Computed values

When In2GaAlSb4 (space group R3m) (+2% biaxial strain in the (0001) plane) is calculated with PBEsol, the strain along the (0001) plane normal is -1.211 %.
We ran vdW-DF-cx on a sheet of SnPt2S2Te3Se (remark: doubtful) and found that its IP is 5.43 eV.
We ran LDA on Sr2HfSnO6 (space group Fm-3m) and found that its calculated lowest direct band-gap energy E_dir is 3.552 eV.
When HfTa2NbC4 (space group P2/m) (+4.5% shear strain between [010] and [001]) is calculated with r²SCAN (remark: doubtful: a label or description may not fit the structure that was computed), the minimum first-shell coordination distance d_min of Hf is 2.251 Å and the maximum first-shell bond length around hafnium is 2.309 Å.
When ε-TiH2 (space group I4/mmm) (+1% biaxial strain in the (110) plane, other dimensions held) is calculated with LDA, the density of states within about 0.2 eV of the Fermi energy is 0.463 states/eV per atom, the avg. Fermi velocity vF is 2.107 10⁵ m/s, the energy relative to the unstrained structure is 0.834 meV/atom and the mean in-plane stress (negative in compression) is 3.085 GPa.
When AuAgGa2 (space group Fm-3m) (at 12 GPa) is calculated with PBE, the length of lattice vector a is 6.357 Å, the calculated density is 11.49 g/cm3, the nearest-neighbor distance averaged over all atoms is 2.752 Å, the minimum first-shell coordination distance d_min of Ag is 2.752 Å, the maximum first-shell bond length around silver is 2.752 Å and the relative change in volume ΔV/V0 is -11.43 %.
We ran GW (G0W0 from PBE) on PbSnSTe (space group R3m) (at 2 GPa) and found that its calculated lowest direct band-gap energy E_dir is 0.273 eV.
We ran PBEsol on Sc2AlN3 (space group C2/m) (-1.5% uniaxial strain along [100]) and found that its atomic volume is 10.2 A^3/atom.
In the lab, unstrained SrTiO3 (perovskite, Pm-3m) shows an electronic permittivity of 5.2. When cubic strontium titanate (space group Pm-3m) (-1.2% biaxial strain in the (110) plane) is calculated with PBE, the lowest q = 0 optical phonon frequency ν_opt (minus sign if imaginary) is -131.1 cm-1 and the mean clamped-ion dielectric constant is 6.324.
When SnVN2 (space group R-3m) is calculated with PBE, the ΔHf is -0.06 eV atom⁻¹.
We ran r²SCAN on Nb3Cr2N5 (space group C2/m) and found that its total magnetic moment per atom is 0.55 Bohr magnetons per atom.
When ZrTaSi2 (space group Pmm2) is calculated with PET-MAD-S 1.6 (machine-learned potential) (remark: doubtful: it relaxed to a cell whose proportions differ from the given one's by over 8%; without LO-TO splitting), the maximum zone-center phonon frequency (no LO-TO splitting) is 397 cm-1.
When WAg (space group Pm-3m) is calculated with EAM (force field), the energy relative to the Cmmm phase is 384.2 meV/atom.
When PtReSe4 (space group P2/m) is calculated with r2SCAN+rVV10, the calculated VBM–CBM gap is 0.00 eV.
Experiment gives AlP (F-43m) a band gap of 2.45 eV (300 K, indirect). When zincblende aluminum phosphide is calculated with HSE06@PBE, the calculated VBM–CBM gap is 2.35 eV.
We ran LDA on Sc8AlGaN10 (space group R-3m) (remark: doubtful: it includes the strain energy of another functional's geometry) and found that its ΔHf is -2.06 eV atom⁻¹.
We ran Stillinger-Weber (force field) on Hg2SSe (space group Cm) (remark: without LO-TO splitting) and found that its maximum zone-center phonon frequency (no LO-TO splitting) is 338 cm-1.
When silica (space group Ima2) (+4.5% shear strain between [001] and [100]) is calculated with PBE, the nearest-neighbor distance averaged over all atoms is 1.631 Å, the minimum first-shell coordination distance d_min of Si is 1.625 Å and the maximum first-shell bond length around silicon is 1.643 Å.
We ran PBE on MgNi2P (space group Pnma) (-0.5% uniaxial strain along [001]) and found that its density of states within about 0.4 eV of the Fermi energy is 0.388 states/eV per atom.
In experiments on NaCl (Fm-3m), the band gap is 8.8 eV (single crystal, approximate, from Wannier-Mott exciton series limit). When CsCl-type sodium chloride is calculated with GW (G0W0 from PBE), the calculated VBM–CBM gap is 6.57 eV.
When In4GaAlAs6 (space group P3m1) is calculated with LDA (remark: without LO-TO splitting), the maximum zone-center phonon frequency (no LO-TO splitting) is 357 cm-1.
We ran LDA on Pb2SnTiO6 (space group Pmm2) and found that its electron effective mass is 0.76 m_e.
Measurements on PbTiO3 (P4mm) find a volume of 12.67 Å³/atom (158 K, diffraction). When cubic perovskite lead titanate is calculated with r²SCAN, the atomic volume is 12.2 A^3/atom.
When In3AlP4 (space group Pm) is calculated with rev-vdW-DF2, the electron effective mass is 0.10 m_e.